Calculated properties

Crystal	Space group	System	expt.	Method	Remark	Result
Ge₆Sn₂Se₇Te	Pm	+3% (001) biaxial strain	-	r²SCAN	doubtful: the gap is so narrow that the bands may be crossed or inverted	calculated minimum direct band gap 0.219 eV
Ga₂ZnO₄ spinel	-	+3% uniaxial deformation along [111], cell otherwise fixed	-	PBEsol+D3(BJ)	-	calculated Eg 2.30 eV
rock-salt PbS	-	relaxed from the rocksalt structure	volume = 25.91 Å³/atom (150 K, diffraction)	LDA	-	volume 25.0 Å³/atom
fluorite-type SrCl2	Fm-3m	-	band gap = 7.5 eV (Cl K and L2)	PBE	-	calculated minimum direct band gap 5.522 eV
trigonal Se	-	+1% (0001) biaxial strain	unstrained Se (trigonal, P3121): hole mass = 1.4 m_e (density-of-states)	LAK	-	harmonic average of the effective mass of holes over crystal directions 0.438 m0
NiNa₅SO₂	P4/mmm	-	-	PBE	-	density of electronic states g(E) within roughly 0.2 eV on either side of the Fermi level 0.614 states/eV per atom; spin polarization near EF -100 %; maximum local spin moment 0.786 Bohr magnetons
CuSbOSe	R3m	-	-	WC	-	volume 18.7 Å³/atom
ordered AlP₀.₅Sb₀.₅	R3m	-1% (0001) biaxial strain	-	GW (G₀W₀@PBE)	-	calculated minimum direct band gap 1.189 eV
Ti₄AlC₂Bi	P-6m2	-	-	PET-MAD-S 1.6 (machine-learned potential)	-	bulk modulus K 126 GPa
ReMo₄	C2/m	-0.5% (001) biaxial strain	-	PET-OMat-S (machine-learned potential)	-	energy relative to the unstrained structure 1.004 meV/atom; average in-plane stress (σxx + σyy)/2 (tensile > 0) -2.069 GPa
Cr₄MgCoO₈	F-43m	-	-	mBJ	not the ground state	calculated Eg 2.68 eV
Cs₃IBr₂	P-6m2	-	-	PBE	-	bulk modulus K 9 GPa